How well do first-principles methods describe La2Cu2In (P4/mbm)?

Volume. Calculations give 24.27 Å³/atom with DFT (r2SCAN), 24.61 Å³/atom with DFT-PBE, 23.86 Å³/atom with r2SCAN+rVV10, 23.74 Å³/atom with PBE+D3, 23.23 Å³/atom with DFT-PBEsol, 24.39 Å³/atom with PET-OMat-S (machine-learned potential) and 24.36 Å³/atom with MACE-MPA-0 (machine-learned potential). Experiment gives 24.39 Å³/atom (diffraction).

Lattice constant c. Calculations give 3.928 Å with DFT-PBE. Measurements give 4.001 Å (X-ray diffraction).

Lattice constant a. Calculations give 7.912 Å with DFT-PBE. In the lab it is 7.808 Å (diffraction).